crystal, space group, case, functional, remark, result, experiment
Ca2CdO3, P-3m1, -, AFQMC, -, energy of cohesion 4.727 eV/atom, -
phosphorus, Amm2, -, PBEsol on HSE06 bands + spin-orbit coupling, -, "directionally averaged electron mobility at 300 K 165.9 cm²/(V s); average electron mobility in the strained plane at 300 K 172.4 cm²/(V s); electron mobility μ_⊥ (perpendicular to the strained plane, T = 300 K) 153.0 cm²/(V s); isotropically averaged hole mobility (T = 300 K) 87.44 cm²/(V s); mean μ_p within the strained plane at T = 300 K 79.37 cm²/(V s); μ_h,⊥ (⊥ to strained plane, T = 300 K) 103.6 cm²/(V s)", "P (Cmce): electron mobility = 220 cm²/(V s) (polycrystal, 295 K, Hall mobility, Hall effect); P (black, Cmce): hole mobility = 400 cm²/(V s) (polycrystal, 300 K, Hall mobility)"
YCo2B2, I4/mmm, -, PBEsol, -, c-axis resistivity scaling figure of merit (ρ_0λ) 9.243 10⁻¹⁶ Ω m², -
HfZnBi, I4/mmm, -, r2SCAN, -, calculated density 11.20 g/cm3; mean distance to the closest neighbouring atom 2.915 angstrom; unit-cell edge length a 4.344 angstrom; cell parameter along the c axis 14.24 angstrom; average nearest-neighbor distance at the 12-coordinate Hf site 3.037 angstrom, -
kesterite CZTSe, I-4, -, PBEsol+D3(BJ), -, computed E_gap 0.00 eV, band gap = 1.0 eV (tetragonal)
PbAl2S4, I422, -, optB88-vdW, without LO-TO splitting, maximum zone-center phonon frequency (no LO-TO splitting) 495 1/cm, -
SrMg2Bi2, I4/mmm, -, MN15, -, computed minimum vertical band gap 1.195 eV; median optical transition energy 3.568 eV, -
chalcopyrite copper indium sulfide, I-42d, "(001) biaxial strain, ε = +3%", r2SCAN, -, V/N 21.6 Å³ per atom, unstrained CuInS2 (I-42d): volume = 21.20 Å³/atom (diffraction)